* trigonal Ga2Cr2Se5 (P-3m1, no. 164): BEEF-vdW calculated bandgap 0.0 eV
* Ag7Cu (Cmmm): HISS calculated bandgap 0.0 eV
* rhombohedral PbAl2MnO6 (R3, no. 146): HSE06 (remark: not the ground state) calculated bandgap 1.9 eV
* orthorhombic PbO, under 2 GPa pressure: HSE06 calculated bandgap 2.9 eV [expt.: PbO (β-PbO massicot, orthorhombic, Pbcm) at ambient pressure: band gap 2.7 eV]
* trigonal InTe2 (P-3m1, no. 164), -0.5% biaxial strain parallel to (10-10): LDA calculated bandgap 0.0 eV
* Hf5AlC2 (P-6m2): r²SCAN calculated bandgap 0.0 eV
* WMoSSe3 (Pm), -0.8% uniaxial strain along [010]: GFN1-xTB (tight binding) (remark: doubtful: it relaxed to a cell whose proportions differ from the given one's by over 8%) calculated bandgap 1.3 eV
* Al2Ga2Se3Te3 (P2/m): HSE06+D3(BJ) calculated bandgap 0.0 eV
* ScAgHfSe4 (Imma): revPBE0 calculated bandgap 1.8 eV
* Mo3CoPt2Ni2 (Pmmm): PBEsol calculated bandgap 0.0 eV
* As2Ge3S3Te3 (R3m), on the lattice of Sc2Ge3S3Te3: r2SCAN+rVV10 calculated bandgap 0.0 eV
* V6Cr5In (Immm): HISS calculated bandgap 0.0 eV
* fcc Rh, -1% biaxial strain parallel to (110): HSE06 calculated bandgap 0.0 eV [expt.: unstrained Rh (Fm-3m): band gap 0 eV (a metal, no gap)]
* triclinic C7H7NO3S (P-1, no. 2), under 2 GPa pressure: r2SCAN+D3(BJ) calculated bandgap 1.8 eV
* rhombohedral PbZnRh4Sc2 (R-3m, no. 166): HSEsol calculated bandgap 0.0 eV
* AlB2-type PuB2, +3% uniaxial deformation along [0001]: HSE06 (remark: not the ground state) calculated bandgap 0.0 eV
* triclinic HgZn5Se6 (P1, no. 1): r2SCANh calculated bandgap 1.3 eV
* TlSe-type GaInSe2 (I4/mcm, no. 140): r2SCAN+rVV10 calculated bandgap 0.0 eV
* α-GeSe (Pnma): r2SCAN+rVV10 calculated bandgap 1.0 eV [expt.: band gap 1.16 eV (orthorhombic)]
* tetragonal Ga2NiCo (P4/mmm, no. 123), P4/mmm ordering, 33% unlike pairs: r²SCAN calculated bandgap 0.0 eV
* monoclinic CO2 (P2_1/c, no. 14): DD-PBE0 calculated bandgap 9.9 eV
* Y3CuSe6 (P-1): MGGAC (remark: doubtful: the gap is so narrow that the bands may be crossed or inverted) calculated bandgap 0.1 eV
* tetragonal Cu6Ca2P5 (I4/mmm, no. 139), -2.4% (001) biaxial strain, out-of-plane dimension fixed: LDA calculated bandgap 0.0 eV [expt.: unstrained Cu6Ca2P5 (I4/mmm): band gap 0 eV (a metal, no gap)]
* monoclinic C8H8BrNSe2 (P2_1, no. 4), under 2 GPa pressure: HISS calculated bandgap 2.1 eV
* orthorhombic PbPt2Sc (Cmcm, no. 63): HSE06 calculated bandgap 0.0 eV
* cubic Co2Ta (Fd-3m, no. 227), -4.5% uniaxial deformation along [111]: PBEsol+DMFT calculated bandgap 0.0 eV
* hexagonal CuLaSb (P6_3/mmc, no. 194), in the LaAuSb lattice: HSE06 calculated bandgap 0.0 eV
* trigonal GaV6Ta4Si (P-3m1, no. 164): r²SCAN calculated bandgap 0.0 eV
* orthorhombic FeHfH (Pmma, no. 51): r²SCAN calculated bandgap 0.0 eV
* tetragonal In2HoO4Cl (P4/mmm, no. 123): PBEsol calculated bandgap 0.0 eV
* tetragonal AuOsSc2 (P4/mmm, no. 123): HSE06 calculated bandgap 0.0 eV
* Zr3VIn2C2 (P3m1): PBEsol+DMFT calculated bandgap 0.0 eV